Computed values

tetragonal NbGaSr2O6 [I4/m, tetragonal]
functional: DD-r2SCANH
theoretical min. direct gap: 5.768 eV
experiment: band gap 3.8 eV (powder, diffuse reflectance)

hexagonal NiFeAs [P-62m, hexagonal]
functional: PBEsol+SOC
remark: not the ground state
DOS near E_F (about ±0.2 eV): 0.803 states/eV per atom
largest local magnetic moment (spin contribution): 1.524 Bohr magnetons
magnitude of the largest atomic orbital magnetic moment: 0.049 Bohr magnetons

cubic AuSbAs [P2_13, cubic], at 4 GPa
functional: DFT-r2SCAN
unit cell dimension a: 6.406 angstrom
D_calc: 9.946 g/cm3
mean nearest-neighbour distance: 2.620 angstrom
min. Au–1NN distance: 2.607 angstrom
first-shell Au bond distance (max.): 2.732 angstrom
change in cell volume: -3.905 %

orthorhombic Pb2NiBa [Cmcm, orthorhombic]
functional: DFT-r2SCAN
DOS near E_F (about ±0.2 eV): 0.648 states/eV per atom